## Pd<sub>7</sub>Rh (space group Fm-3m, No. 225)
r2SCAN results
bulk modulus: 198 GPa

## ZrCaP<sub>2</sub>O<sub>8</sub> (space group C2/m, No. 12)
SevenNet-0 (machine-learned potential) results
formation energy: -2.8 eV per atom

## potassium uranate (K<sub>2</sub>UO<sub>4</sub>) (space group Cmmm, No. 65)
r2SCAN50 results
computed band gap: 7.7 eV

## Ag2Ga2SSe3 (space group P1)
PBEsol results
volume: 23 Å³ per atom

## bismuth oxyselenide (Bi<sub>2</sub>O<sub>2</sub>Se) (space group I4/mmm, No. 139), uniaxial strain ∥ [100]: +1.5%
OFR2 results
remark: doubtful: the result may have an error that comes from the set-up or the analysis
mean electron effective mass: 0.17 electron masses
experiment: unstrained Bi2O2Se (tetragonal anti-ThCr2Si2 type, I4/mmm): electron mass 0.17 m_e (single crystal, in the basal plane, Shubnikov-de Haas)

## Ba2BiTaO6 (space group Pmm2)
AM05 results
remark: doubtful: it includes the strain energy of another functional's geometry
formation energy: -2.4 eV per atom

## Ni6ZnPb (space group P-6m2)
MACE-MPA-0 (machine-learned potential) results
shear modulus (Hill average): 55.37 GPa
Young's modulus (Hill average): 147.8 GPa
elastic constant C11: 217.5 GPa
elastic constant C12: 117.6 GPa
elastic constant C13: 103.7 GPa
elastic constant C33: 261.7 GPa

## La<sub>2</sub>SiO<sub>2</sub> (space group I4/mmm, No. 139)
HISS+SOC results
volume: 22 Å³ per atom

## Ga<sub>2</sub>Ca<sub>5</sub>N<sub>4</sub> (space group Cmce, No. 64)
r2SCAN results
lattice constant a: 4.850 Å
lattice constant b: 11.13 Å
lattice constant c: 14.29 Å
density: 3.406 g/cm³
mean distance to the nearest neighbour: 2.177 Å
experiment: Ga2Ca5N4 (phase not stated): density 3.42 g/cm³ (orthorhombic, X-ray density)

## IrPt2AgO6 (space group R3)
SevenNet-0 (machine-learned potential) results
bulk modulus: 124 GPa

## Sn<sub>2</sub>Pb<sub>2</sub>SSe<sub>3</sub> (space group P4mm, No. 99)
r2SCAN results
lowest optical phonon at the zone centre (negative if imaginary): -40.47 cm⁻¹

## CuFeSr<sub>2</sub>P<sub>2</sub> (space group P-6m2, No. 187)
PBEsol results
remark: not the ground state
density of states within about 0.2 eV of the Fermi level: 0.778 states/eV per atom
spin polarisation near the Fermi level: -67.35 %
shear modulus (Hill average): 39.70 GPa
Young's modulus (Hill average): 100.3 GPa
elastic constant C11: 133.7 GPa
elastic constant C12: 44.65 GPa

## silicon diselenide (SiSe<sub>2</sub>) (space group Ibam, No. 72), uniaxial strain ∥ [100]: +0.75%
HSE06+D3 results
computed band gap: 3.0 eV
experiment: unstrained SiSe2 (phase not stated): band gap 2.4 eV

## Na2ZnSnSSe3 (space group Cm)
PET-OMAD-S (machine-learned potential) results
formation energy: -0.7 eV per atom

## SnRh (space group C2/m, No. 12)
WC results
density of states within about 0.2 eV of the Fermi level: 0.274 states/eV per atom
mean Fermi velocity: 4.377 10⁵ m/s

## FeCuBr<sub>2</sub>I<sub>2</sub> (space group P1, No. 1), (010) in-plane biaxial strain of -2%
r2SCAN results
volume: 33 Å³ per atom

## ZnCd<sub>2</sub>Mg<sub>2</sub>Se<sub>5</sub> (space group Cm, No. 8)
MACE-MPA-0 (machine-learned potential) results
remark: without LO-TO splitting
highest zone-center phonon frequency: 279 cm⁻¹

## CrCuSrS<sub>3</sub> (space group P2<sub>1</sub>/m, No. 11), 90° spiral magnetic order
HSE06 results
remark: doubtful: the k-mesh, or the interpolation on it, may be too coarse
energy relative to the parallel start: 66.03 meV per Cr atom

## GeBi<sub>2</sub>Sb<sub>2</sub>S<sub>7</sub> (space group P-3m1, No. 164)
rVV10 results
mean electron effective mass: 0.22 electron masses

## Zn<sub>3</sub>Pb<sub>2</sub>Mg<sub>2</sub>S<sub>7</sub> (space group Cm, No. 8), lattice parameters set to Mg<sub>2</sub>Cd<sub>2</sub>Zn<sub>3</sub>S<sub>7</sub> values
PBEsol results
hole mass (harmonic mean over directions): 0.944 m_e

## copper(I) tetrabromoaluminate (CuAlBr<sub>4</sub>) (space group I-4, No. 82)
AM05 results
lowest optical phonon at the zone centre (negative if imaginary): 41.72 cm⁻¹

## C<sub>12</sub>H<sub>6</sub>N<sub>2</sub>O<sub>2</sub>S<sub>2</sub> (space group P2<sub>1</sub>/c, No. 14), at a pressure of 4 GPa
rVV10 results
computed band gap: 0.8 eV

## Ni<sub>6</sub>Pd<sub>4</sub>Co<sub>3</sub>Fe (space group Pm, No. 6)
HSE06 results
remark: doubtful: the cell isn't fully relaxed
formation energy: -0.2 eV per atom

## CaBa<sub>4</sub>Te<sub>5</sub> (space group R-3m, No. 166), (0001) in-plane biaxial strain of +3%
HSE06 results
lattice constant a: 5.030 Å
lattice constant c: 58.19 Å
density: 4.795 g/cm³
mean distance to the nearest neighbour: 3.475 Å
shortest distance from Ba to its first shell of neighbours: 3.532 Å
longest distance from Ba to its first shell of neighbours: 3.533 Å